First-principles data

| compound | symmetry | case | theory | remark | calculated lowest direct band-gap energy E_dir [eV] | experiment |
|---|---|---|---|---|---|---|
| TiSiN₂O | Cc | - | DFT-HSE06 | - | 3.812 | - |
| Bi₂O₂Se | I4/mmm | (101) facet, 3.7 Å film | HSEsol | - | 2.641 | - |
| TiGeO₄ | Cmmm | (010) facet, 16.3 Å film | DFT-HSE06 | - | 2.627 | - |
| GeSb2Te4 | R3m | sheet, 1 layer | rev-vdW-DF2 | - | 0.559 | - |
| Ga₃SbAs₂ | P3m1 | (11-20) facet, 10.4 Å film | HSEsol | - | 1.310 | - |
| SnZnTeSe | R3m | - | DFT-HSE06 | doubtful: the step to a band edge, which was taken from another method's bands, may not hold here | 0.630 | - |
| Sn₂SSe₃ | Pc | atomically thin sheet, 1 layer | DFT-r2SCAN | - | 1.308 | - |
| orthorhombic ZnSiN₂ | Pna2₁ | (100) facet, 13.1 Å film | HSE06@PBE | - | 3.541 | - |
| 1T-HfS₂ | P-3m1 | atomically thin sheet, 1 layer | DFT-HSE06 | - | 3.017 | - |
| ZrTiO₄ | P2/c | (001) facet, 12.7 Å film | PBE+U | - | 2.337 | bulk ZrTiO4 (alloy, Pbcn): band gap 3.65 eV (diffuse reflectance at room temperature) |
| SnO₂ | P3₂21 | (0001) facet, 10.6 Å film | HSE06@PBE | - | 3.281 | bulk SnO2 (P42/mnm): band gap 3.6 eV (bulk) |
| InP | - | - | DFT-PBEsol | - | 0.566 | band gap 1.3 eV (p-type) |
| InGa₂Al₂Sb₅ | R3m | (11-20) facet, 8.8 Å film | DFT-PBEsol | - | 1.065 | - |
| wurtzite GaAs | P63mc | (10-10) surface, 10.3 Å film | GLLB-SC | - | 1.855 | bulk GaAs (F-43m): band gap 1.43 eV (bulk) |
| Mg₂CdZnO₄ | P3m1 | - | HSE06@PBE | - | 2.129 | - |
| chalcopyrite CuGaS₂ | - | (110) facet, 7.5 Å film | HSEsol | - | 2.626 | bulk CuGaS2 (chalcopyrite, I-42d): band gap 2.44 eV |
| NaScSTe | R3m | - | DFT-HSE06 | - | 2.158 | - |
| In₂AlP₂As | P3m1 | (11-20) facet, 8.3 Å film | GLLB-SC | - | 2.506 | - |
| Li₂Sr₂CTe | Pmn2₁ | (100) facet, 6.2 Å film | DFT-PBEsol | doubtful: the gap is so narrow that the bands may be crossed or inverted | 0.073 | - |
| In₃P₂As | P3m1 | (11-20) facet, 4.2 Å film | HSE06@PBE | - | 2.391 | - |
| Ge₂STe | R3m | (11-20) facet, 4.0 Å film | GLLB-SC | - | 1.881 | - |
| alpha-LiAlO₂ | - | (11-20) facet, 7.0 Å film | HSE06@PBE | - | 4.914 | - |
| diaspore (HAlO₂) | - | - | DFT-HSE06 | - | 7.380 | - |
| AgCuCl₂ | P3m1 | (11-20) facet, 7.9 Å film | DFT-r2SCAN | - | 1.626 | - |
| BN | P-6m2 | atomically thin sheet, 1 layer | DFT-r2SCAN | - | 5.369 | BN (hexagonal (h-BN), P63/mmc): smallest direct gap 6.45 eV (film, doped, 300 K, photocurrent excitation spectroscopy) |
| SnGeSSe | P2₁/m | atomically thin sheet, 1 layer | rev-vdW-DF2 | - | 1.299 | - |
| Ga₂PAs | P3m1 | - | HSE06@PBE | - | 1.531 | GaP0.5As0.5 (alloy, F-43m): smallest direct gap 2.04 eV (polycrystal, 1e+17 carriers per cm³, 300 K, electroreflectance) |
| MgZn₂S₃ | P3m1 | (11-20) facet, 5.8 Å film | DFT-HSE06 | - | 3.836 | - |
| CdHgTe₂ | P3m1 | (11-20) facet, 6.9 Å film | HSEsol | - | 2.054 | - |
| InSe | R3m | atomically thin sheet, 1 layer | DFT (LDA) | - | 1.774 | bulk InSe (rhombohedral, R3m): smallest direct gap 1.35 eV |
| Ga₄P₂AsSb | Cm | (010) facet, 6.0 Å film | HSE06@PBE | - | 1.018 | - |
| CsRbH₂ | R-3m | (11-20) facet, 8.8 Å film | PBE+D3(BJ) | doubtful | 2.749 | - |